Compound; Space group; System; lab value; Theory; Volume [Å³/atom]
C14H9I; Pnma; pressurized to 1.5 GPa; C14H9I (Pnma) at ambient pressure: volume = 11.48 Å³/atom (293 K, diffraction); HSE06+D3(BJ); 10.1
ordered Mg0.25Cd0.75Te; I-42m; biaxial ε∥ = -1.5%, (110) plane; -; DFT-r2SCAN; 34.3
CoNiCu; P3m1; -; -; PET-OMat-S (machine-learned potential); 11.1
C4H5F2NO2; P21/c; at 1.5 GPa; C4H5F2NO2 (P21/c) at ambient pressure: volume = 9.49 Å³/atom (293 K, diffraction); rVV10; 8.3
Mn3FeCo2Ni6; Pmm2; biaxial ε∥ = -1%, (001) plane; -; DFT-PBEsol; 10.6
Au4Cu3; Immm; -; -; DFT-HSE06; 15.2
CoCu; P-3m1; pressurized to 10 GPa; -; MEAM (force field); 10.9
Ca2Rh3Zn; R-3m; +1% uniaxial strain along [0001]; -; DFT-PBEsol; 17.4